Formula	Symmetry	System	Theory	Result	experiment
Li6SbBi	R-3m	(0001) plane strained biaxially by +1%, remaining dimensions unchanged	GGA-PBEsol	hole mass (harmonic mean over directions) 0.219 m_e; energy relative to the unstrained cell 0.739 meV/atom; mean in-plane stress, positive in tension 0.910 GPa	-
hexagonal WO3	P6/mmm	-	GGA-PBEsol	lattice constant a 7.389 Å; lattice constant c 3.800 Å; density 6.428 g/cm³; mean distance to the nearest neighbour 1.901 Å	a = 7.298, c = 3.899 Å (powder, diffraction); WO3 (P21/c): density = 7.16 g/cm³ (crystalline, approximate)